Computed values

TiSeS (Pmn2₁); r²SCAN+rVV10; volume 21.1 Å³ per atom
HfW₃Cl₁₀ (C2/m); r²SCAN+rVV10; volume 27.1 Å³ per atom
CaMg₃₀CrO₃₂ (P4/mmm); r²SCAN+U; volume 9.5 Å³ per atom
Na₂ThOs₄Si₂P₂ (I4/mmm); r²SCAN; volume 17.8 Å³ per atom
Y₃Fe₃Sc₂O₁₂ garnet; r²SCAN+U; volume 12.4 Å³ per atom
tetragonal perovskite SrSnO₃; r²SCANh; volume 13.1 Å³ per atom [experimental value: SrSnO3 (Pnma): volume = 13.13 Å³/atom (diffraction)]
PaNb₇B₈O₃₂ (I-42m); r²SCANh; volume 9.1 Å³ per atom
Ta₂WSi (P4₂/nbc); r²SCAN; volume 16.1 Å³ per atom
Gd3AlS6 (Cmc21); r²SCAN; volume 23.4 Å³ per atom
Rh2HfGe (I4/mmm); r²SCAN; volume 15.3 Å³ per atom
V₃O₇ (P2₁/c); r²SCAN+U; volume 15.3 Å³ per atom
Zr₂Ru₃OsSi₂ (Pn-3m); r²SCAN; volume 14.8 Å³ per atom
Ba3CaS4 (Cmmm); r²SCAN+rVV10; volume 30.2 Å³ per atom
Ca₃Sn₂O₇ (Cmc2₁); HSE; volume 13.0 Å³ per atom
Sb₄Te (R-3m); r²SCAN+D4; volume 30.6 Å³ per atom
K₂SnSe₂S (C2/m); r²SCAN+rVV10; volume 32.2 Å³ per atom
Dy₂O₃ (R-3m); r²SCAN; volume 13.7 Å³ per atom [experimental value: Dy2O3 (Ia-3): volume = 15.01 Å³/atom (diffraction)]
SrPd9Hg2 (I4/mmm); r²SCAN; volume 16.9 Å³ per atom
CdS (P4₂/mnm); r²SCAN+rVV10; volume 26.3 Å³ per atom [experimental value: CdS (F-43m): volume = 24.81 Å³/atom (diffraction)]
VPt₂N (R3m); r²SCAN; volume 12.8 Å³ per atom
Fe₃Ni₂Al₅ (R-3m); r²SCAN; volume 11.9 Å³ per atom
OsSbS (P21/c); r²SCAN+rVV10; volume 18.5 Å³ per atom
TcP (Pnma); r²SCAN; volume 13.5 Å³ per atom
Ba₅Sb₄Te₃ (P-3m1); r²SCAN+rVV10; volume 39.8 Å³ per atom
Be₃(PO₄)₂ (C2/c); HSE; volume 9.7 Å³ per atom
BaSrZrNbO₆ (F-43m); r²SCAN; volume 14.0 Å³ per atom
MnAs (P6₃/mmc); r²SCAN; volume 17.8 Å³ per atom [experimental value: MnAs (Pnma): volume = 16.73 Å³/atom (diffraction)]
Ta₂Te₂O₁₁ (Pnma); r²SCAN; volume 11.8 Å³ per atom
Li₂CaC₃ (I4/mmm); r²SCAN; volume 11.4 Å³ per atom
Cu4As7TeO24 (Pmm2); r²SCAN; volume 9.8 Å³ per atom
LiHfPd (I4mm); r²SCAN; volume 17.8 Å³ per atom
Tb₆Ni₁₄B₄C (Amm2), treated as non-magnetic; r²SCAN; volume 12.9 Å³ per atom